SiGe (Imm2) by PET-OMat-S (machine-learned potential) => mean atomic volume 21.9 Å³/atom
VOCl (Pmmn) by rev-vdW-DF2 => length of lattice vector a 3.324 Å, lattice constant b 3.761 Å, unit cell dimension c 7.768 Å, D$_{calc}$ 3.502 g/cm3, average nearest-neighbour interatomic distance 2.083 Å, avg. interlayer spacing 7.768 Å; vs experiment: a = 3.77, b = 3.297, c = 7.907 Å (orthorhombic Pmmn, paramagnetic, 150 K, neutron powder diffraction, on the paper's own axes), density = 3.45 g/cm³ (TiOCl type, single crystal, calculated from lattice constants, X-ray)
rhombohedral AlGaPSb (R3m) by PET-MAD-S 1.6+D3(BJ) (machine-learned potential) => C44 31.67 GPa
ScIn2AlO6 (Cm), neutral Al-on-In antisite (6-fold site), 30-atom cell by DFT-PBE => mean radial shift ⟨Δr⟩ of the defect's first neighbours (negative if inward) -0.114 Å, max. displacement of host atoms 0.397 Å